Calculated properties

[HSE06@PBE] tetragonal GeO8Si2Zr (space group I-4, tetragonal): computed lowest direct bandgap = 4.152 eV
[MACE-MPA-0 (machine-learned potential)] orthorhombic O4VW (space group Cmmm, orthorhombic), -0.5% (010) biaxial strain (remark: doubtful: it relaxed to a cell whose proportions differ from the given one's by over 8%): volume per atom = 11 Å³/atom
[r2SCAN+rVV10] tetragonal AuCa2GaO4 (space group P4/mmm, tetragonal): computed band gap = 0.0 eV
[PBE] trigonal Ca4Nb2O9 (space group P-3m1, trigonal): computed band gap = 3.0 eV
[r2SCAN] monoclinic O6Se2TiZr3 (space group Pm, monoclinic), under 3 GPa pressure (remark: doubtful): electron effective mass m* = 2.50 m₀
[LDA] rhombohedral MgSe2Zn (space group R3m, rhombohedral): ΔH_f = -0.9 eV/atom
[LDA] tetragonal BaHf2O6Sr (space group P4/mmm, tetragonal): electron effective mass m* = 0.44 m₀
[HSE06@PBE] orthorhombic BGa2P3 (space group Imm2, orthorhombic), -1.5% (001) biaxial strain: computed band gap = 1.4 eV
[rev-vdW-DF2] tetragonal CuS2Sn (space group P4mm, tetragonal): volume per atom = 20 Å³/atom
[PET-OMat-S (machine-learned potential)] orthorhombic Mo2NbTi (space group Imm2, orthorhombic): B_0 = 187 GPa
[rSCAN] orthorhombic BrCrS (space group Pmmn, orthorhombic), ε_[001] = -1.6%, uniaxial: magnetic moment per atom = 1.0 Bohr magnetons per atom; vs experiment: unstrained BrCrS (orthorhombic layered van der Waals, Pmmn): saturation moment per atom 0.9167 μB (single crystal, in a saturating field, magnetization)
[WC] triclinic Nb3P4Ta (space group P1, triclinic), ordered Cm structure (remark: doubtful: it includes the strain energy of another functional's geometry): energy relative to the ordered C2 structure = -0.066 meV atom⁻¹
[MACE-MPA-0+D3(BJ) (machine-learned potential)] trigonal KNaO4Se (space group P-3m1, trigonal) (remark: without LO-TO splitting): ω_max(Γ) = 900 cm^-1
[PET-OMAD-S (machine-learned potential)] ζ-FeZn13, +0.8% (001) biaxial strain: volume per atom = 14 Å³/atom; vs experiment: unstrained FeZn13 (C2/m): volume 14.66 Å³/atom (293 K, diffraction)
[revPBE] tetragonal AlAs2Tl (space group P4/mmm, tetragonal), under 4.5 GPa pressure (remark: without LO-TO splitting): ω_max(Γ) = 226 cm^-1
[PBEsol] orthorhombic AlGa3Sb4 (space group Pmm2, orthorhombic), ε_[010] = +0.75%, uniaxial (remark: doubtful: the gap is so narrow that the bands may be inverted): electron effective mass m* = 0.02 m₀